Computed values

With r2SCAN+rVV10 with HSE06 band edges, we obtain for Mg vacancy in SrMg2As2 (P-3m1) a (-2/-1) charge transition level above the VBM of 0.54 eV and a (-2/-1) charge transition level below the CBM of 1.41 eV.
Calculations on a (10-10)-oriented surface of rhombohedral BaGeF6 (R-3m) (top layer F (out of 3 F), then 2 F (out of 3 F) and BaGe) with DFT (r2SCAN) yield an outward relaxation of surface F atoms relative to the slab center of -0.05 Å.
With hybrid DFT (HSE06), we obtain for a (010)-oriented surface of monoclinic MnMgBaF7 (P21/c) (top layer 2 F, then BaF, from the bulk band edges) an ionization potential of 7.28 eV.
Calculations on monoclinic PuYBr6 (C2) with r2SCAN+rVV10 yield a theoretical monolayer bandgap Eg of 1.08 eV, a theoretical lowest single-layer direct bandgap of 1.08 eV and a theoretical Eg (monolayer, with SOC) of 0.94 eV.
With hybrid DFT (HSE06), we obtain for interstitial Sc in half-Heusler SnAuSc (remark: further charges may be stable) a (+2/+3) charge transition level above the VBM of 0.14 eV, a (+2/+3) charge transition level below the CBM of 0.17 eV, a (+1/+2) charge transition level above the VBM of 0.23 eV, a (+1/+2) charge transition level below the CBM of 0.07 eV, a (0/+1) charge transition level above the VBM of 0.29 eV and a (0/+1) charge transition level below the CBM of 0.02 eV.
Calculations on a random solid solution of Mn0.25Sn0.75S (Pnma) with hybrid DFT (HSE06) (remark: The cell didn't keep the structure that is given, since its atoms moved up to 1.4 Å from their sites, so its values are those of a distorted form) yield a theoretical energy band gap of 1.42 eV.
Calculations on the (110) surface of In2AlN3 (Cmc21) (ending in InAlN over N, from the bulk band edges) with hybrid DFT (HSE06) yield an ionization potential of 6.08 eV.
With hybrid DFT (HSE06), we obtain for a (10-10)-oriented surface of hexagonal Mo3Zn2O8 (P63mc) (top layer a half layer of O, then O, from the bulk band edges) an ionization potential of 6.35 eV. When Mo3Zn2O8 (P63mc) is measured, the ionisation energy is 6.3 eV (polycrystalline film, unintentionally n-type).
With DFT (r2SCAN), we obtain for calcium dissolved at low concentration in hexagonal Be2Zr (P6/mmm) (remark: it replaces Zr; with a chemical potential of 0.0 eV for the replaced atom) a dissolution energy from the elemental solute of 1.98 eV.
Calculations on a Hg-on-Cd antisite in tetragonal CdHg3S4 (I-42m) with DD-RSH-CAM yield a (0/+2) charge transition level above the VBM of 0.12 eV and a (0/+2) charge transition level below the CBM of 0.87 eV.
With DFT (r2SCAN), we obtain for tetragonal UAsTe (I4/mmm) a mean atomic volume of 26.1 Å^3/atom. In the lab, it shows a volume of 24.79 Å³/atom (diffraction).
Calculations on a (10-2)-oriented surface of triclinic Fe2B2O5 (P-1) (top layer O, then O and Fe2B2O) with r2SCAN+U yield a surface energy per unit area of 0.44 J m⁻².